1. zinc-blende GaP [F-43m], temperature: 300: Boltzmann equation in the hybrid HSE06 orientation-averaged phonon thermal conductivity at 300 K calculated with the HSE06 hybrid functional 106.8 W/(m K), lattice thermal conductivity along the least conductive direction at 300 K (BTE, HSE06) 106.84 W/(m K), anisotropy factor κ$_{lat}$(max)/κ$_{lat}$(min) at T = 300 K from the BTE with the HSE06 hybrid functional 1.00, mean relative phonon linewidth at 300 K (BTE, HSE06) 0.56 %, off-diagonal share of the lattice thermal conductivity at 300 K in an HSE06 BTE calculation 0.38 % [experiment: thermal conductivity = 0.8 W/(cm K), or 80 W/(m K) (zincblende, 300 K)]
2. LiHoMgWN$_{4}$ [Pna2$_{1}$, No. 33]: DFT (r2SCAN) (remark: without LO-TO splitting) ω$_{max}$(Γ) 904 cm⁻¹
3. Cu3TaTe4 [P-43m], temperature: 600, bands: hse06, carriers: electrons, doping: 19: phonons at Γ and the response to a field (r2SCAN+rVV10) ε$_{static}$ as supplied to AMSET 9.2, effective polar phonon frequency in energy units 17 meV
4. AgSb$_{2}$As [P4mm, No. 99]: DFT (r2SCAN) root-mean-square Fermi speed ⟨v_F²⟩^(1/2) 9.52 10⁵ m/s, plasma frequency along the a axis 6.17 eV, plasma frequency for light polarized along b 6.17 eV, ħω_p,c 5.40 eV
5. Na$_{2}$AgAl$_{3}$Se$_{6}$ [C2/c, No. 15]: DFT (r2SCAN) magnetic moment per atom 0.0 μB/atom
6. La$_{3}$GaO$_{6}$ [Cmc2$_{1}$, No. 36]: hybrid DFT (HSE06) calculated minimum direct band gap 5.62 eV, calculated E$_{g}$^SOC 5.47 eV
7. K2GaVO4 [Pbca]: r2SCAN+U cell volume per atom 16 Å³/atom
8. VSbO$_{4}$ [Pca2$_{1}$, No. 29], temperature: 300: Boltzmann equation in PET-MAD, on a structure that the potential relaxed and DFT didn't MLIP-BTE ⟨κ$_{lat}$⟩ at 300 K 1.21 W/(m K), maximum directional lattice thermal conductivity κ$_{lat}$ at T = 300 K (BTE with MLIP force constants) 1.37 W/(m K), smallest eigenvalue of κ$_{lat}$ (ML potential, phonon BTE, T = 300 K) 1.13 W/(m K), lattice thermal conductivity anisotropy ratio κ$_{max}$/κ$_{min}$ at 300 K (BTE, machine-learned potential) 1.21, average isotopically pure lattice thermal conductivity at 300 K (BTE, machine-learning potential) 1.21 W/(m K), mean relative phonon linewidth at 300 K (BTE, machine-learning potential) 5.38 %
9. HgGa$_{2}$Te$_{4}$ [P2$_{1}$2$_{1}$2$_{1}$, No. 19]: r2SCAN+rVV10 calculated band gap 0.8 eV
10. BaAs$_{2}$O$_{6}$ [P6$_{3}$/mcm, No. 193]: hybrid DFT (HSE06) cell volume per atom 13 Å³/atom
11. Y$_{2}$Mo$_{3}$O$_{12}$ [R$\bar{3}$c, No. 167]: DFT (r2SCAN) magnetic moment per atom 0.0 μB/atom
12. Mo$_{4}$C$_{15}$O$_{3}$N$_{4}$Cl$_{8}$ [Amm2, No. 38]: r2SCAN+rVV10 E$_{f}$ -0.6 eV per atom
13. Zn$_{3}$CoS$_{4}$ [P$\bar{4}$3m, No. 215]: DFT (r2SCAN) ρ 4.11 g/cm^3, decomposition energy ΔE$_{d}$ (compound minus competing phases) 15 meV atom⁻¹, E$_{coh}$ 3.45 eV per atom
14. MnFe2TiO6 [R3]: r2SCAN+U magnetic moment per atom 0.5 μB/atom
15. Li$_{2}$PtAg$_{2}$ [R$\bar{3}$m, No. 166]: phonons alone in r2SCAN, at 300 K electronic mean free path ℓ at T = 300 K calculated with r²SCAN 26.9 nm
16. ordered Al$_{2}$Ge$_{0.5}$Si$_{0.5}$As$_{2}$ [R3m, No. 160]: hybrid DFT (HSE06) magnetic moment per atom 0.0 μB/atom
17. Cs2CdGeTe4 [C2/c], temperature: 300: Boltzmann equation in r2SCAN+rVV10 mean relative phonon linewidth at 300 K (dispersion-corrected r2SCAN) 11.9 %
18. Sc$_{3}$Os$_{3}$BeGe$_{2}$ [P$\bar{6}$2m, No. 189]: Meep, on r2SCAN polarization extinction ratio (PER) of the wire grid at 365 nm 48.0 dB, transmittance of the wire-grid polariser at a wavelength of 365 nm 60 %
19. Ta5Se8 [P-3m1]: DFT (r2SCAN) hyperbolic window width ΔE 0.00 eV, CIE 1976 a,b chroma 14, CIELAB L* 70, CIE a* 4, color coordinate b* 13, smallest eigenvalue of the plasma frequency tensor 1.78 eV
20. alpha-GeS: optB86b-vdW magnetic moment per atom 0.0 μB/atom
21. ordered Cd$_{0.25}$Zn$_{0.75}$Te [P$\bar{4}$3m, No. 215]: HSEsol cell volume per atom 29 Å³/atom
22. Li$_{6}$Cd$_{5}$SnSb$_{4}$ [I$\bar{4}$, No. 82]: r2SCAN+rVV10, with independent particles k$_{film}$(365 nm) 2.69, film RI at 365 nm 3.28
23. (101) TlAgZn$_{2}$As$_{2}$Se$_{6}$ surface [I222, No. 23]: DFT (r2SCAN) (remark: perhaps lowered by a distortion) surface formation energy 0.4 J/m²
24. ordered Sn$_{0.5}$Ge$_{0.5}$Te [R3m, No. 160], temperature: 300, bands: hse06, carriers: electrons, doping: 19: AMSET without the carriers' screening of phonons (r2SCAN's bands fitted to HSE06's, with spin-orbit coupling) Fröhlich scattering fraction for electrons in the impurity-free crystal at 300 K 83 %, electron POP scattering rate at 300 K (undoped crystal) 18.5 per ps, n-type Seebeck coefficient S (10¹⁹ cm⁻³, 300 K, AMSET) -209 μV K⁻¹
25. CsAg$_{3}$Hg$_{2}$SnAs$_{4}$Se$_{12}$ [P$\bar{4}$2c, No. 112]: r2SCAN+rVV10 E$_{f}$ -0.3 eV per atom
26. HgAl2SiAs4 [I-4]: r2SCAN+rVV10 ρ 5.21 g/cm^3, decomposition energy ΔE$_{d}$ (compound minus competing phases) 53 meV atom⁻¹, E$_{coh}$ 3.45 eV per atom
27. Mg3BiSb5 [I212121], temperature: 900, bands: hse06, carriers: electrons, doping: 19: perturbation theory (r2SCAN) clamped-ion permittivity ε$_{∞}$ used for AMSET transport calculations 14.9
28. Hf$_{2}$S [P6$_{3}$/mmc, No. 194]: anisotropic Eliashberg theory in r2SCAN anisotropic Eliashberg T$_{c}$ (r2SCAN) 0.0 K
29. BaZrN$_{2}$ [P4/nmm, No. 129], temperature: 300, bands: hse06, carriers: electrons, doping: 19: r2SCAN's bands fitted to HSE06's (with spin-orbit coupling) HSE06 band gap of the underlying bands, including spin–orbit coupling 2.04 eV
30. In6MoO12 [R-3]: DFT (r2SCAN) K$_{0}$ 172 GPa
31. KSbS2 [C2/c]: hybrid DFT (HSE06) calculated minimum direct band gap 2.25 eV [experiment: band gap = 1.67 eV (polycrystal, 300 K, database entry flagged as not calculated)]
32. Cu2MgGeTe4 [I-42m]: r2SCAN+rVV10 E$_{f}$ -0.3 eV per atom